First-principles data

DFT-HSE06 gives cubic BaSnO3 a computed smallest valence-to-conduction band separation at the same k-point of 3.05 eV, a mass density of 7.21 g/cm³ and an E_hull (compound itself excluded from the hull) of -27 meV per atom. Experimentally, it has a smallest direct gap of 3.57 eV (cubic perovskite, single crystal, 300 K, STEM-EELS) and a density of 7.24 g/cm³ (cubic, 298 K). DFT-HSE06 predicts that Ca2HBr2F (P-4m2, no. 115) has a computed smallest valence-to-conduction band separation at the same k-point of 5.39 eV and a computed E_gap with SO coupling of 5.35 eV.